compound, space group, case, lab value, functional, remark, result
KScS₂, P6₃/mmc, -, -, WC, -, electron effective mass m* 0.71 mₑ
Cs2NaLi2Br5, P1, "+3% uniaxial strain along [100], other dimensions held", -, r2SCAN, -, theoretical E_gap 4.9 eV
InGaP2, P3m1, -, -, HSE06, -, formation enthalpy -0.4 eV per atom
RbLi₂YCl₆, R3̄, -, -, PBEsol, -, theoretical E_g^dir 5.333 eV
Cd2Hg2S3Se, Pm, -2.25% biaxial strain in the (010) plane, -, PET-MAD-S 1.6 (machine-learned potential), -, cell volume per atom 26 A^3/atom
NiAg3InBi, P3m1, -, -, PBEsol, -, formation enthalpy 0.1 eV per atom
SnPbCd₂Br₄I₄, P1̄, under biaxial strain of +2.25% in the (100) plane, -, LDA, doubtful, harmonic mean of the directional hole effective masses 1.325 mₑ
CdIn₂SnAs₃P, Cm, ordered Cm structure with 67% unlike-atom pairs, -, PBEsol, -, cell volume per atom 27 A^3/atom
ZrNbVN₃, Imm2, -, -, PBEsol, -, formation enthalpy -1.4 eV per atom
Co5PdAl6, Cmmm, +1.5% uniaxial strain along [010], -, PET-OMat-S (machine-learned potential), -, cell volume per atom 12 A^3/atom
C₄H₄GaI₃N₂, P1̄, -, "volume = 19.56 Å³/atom (123 K, diffraction)", rVV10, -, cell volume per atom 19 A^3/atom
Lu₃SbO₃, C2/m, -, -, PBEsol, without LO-TO splitting, highest Γ-point phonon frequency 559 cm⁻¹
BaYSe2H, P4/mmm, on the lattice of BaYSe2F, -, r2SCAN, -, G_VRH 29.43 GPa; Young's modulus (Voigt–Reuss–Hill average) 72.98 GPa; C11 120.7 GPa; C12 29.46 GPa; C13 12.27 GPa
ScInSi₂O₇, Imma, under biaxial strain of -2% in the (001) plane, -, r2SCAN, -, electron effective mass m* 0.54 mₑ
Ti4AgAl5, P4/mmm, -, -, PBEsol, -, density of electronic states g(E) within roughly 0.2 eV on either side of the Fermi level 0.746 states/eV per atom
POBr₃, Pmn2₁, keeping the POCl₃ lattice, -, r2SCAN+D4, -, electron effective mass m* 1.50 mₑ
Na2SrMnP2O8, P-3m1, -, -, HLE16, -, electron effective mass m* 2.78 mₑ
scheelite-type YVO₄, I4₁/a, "uniaxial ε_[001] = -4.5%, ε_⊥ = 0", -, SevenNet-0 (machine-learned potential), -, strain-induced change in total energy 16.79 meV/atom; applied uniaxial stress (σ > 0 for tension) -10.27 GPa
Zr₂V₃Cu, R3̄m, -, -, AM05, -, density of electronic states g(E) within roughly 0.2 eV on either side of the Fermi level 1.260 states/eV per atom
FePdS2, P-6m2, at 16 GPa, -, r2SCAN, doubtful, cell volume per atom 14 A^3/atom
LaYO3, R-3, -1.5% biaxial strain in the (11-20) plane, -, PBEsol, -, electron effective mass m* 0.59 mₑ
Ca₂CN₂H₂, P3̄m1, keeping the Sr₂CN₂H₂ lattice, -, PET-OMat-S (machine-learned potential), -, G_VRH 19.71 GPa; Young's modulus (Voigt–Reuss–Hill average) 44.80 GPa; C11 43.99 GPa; C12 2.56 GPa; C13 10.32 GPa; C33 52.91 GPa
SnPt4Te10, C2/m, at 3 GPa, -, HSE06+D3(BJ), -, density of electronic states g(E) within roughly 0.4 eV on either side of the Fermi level 0.279 states/eV per atom
Mn₆Co₇, R3̄m, at 4 GPa, -, PBEsol, doubtful, theoretical E_gap 0.0 eV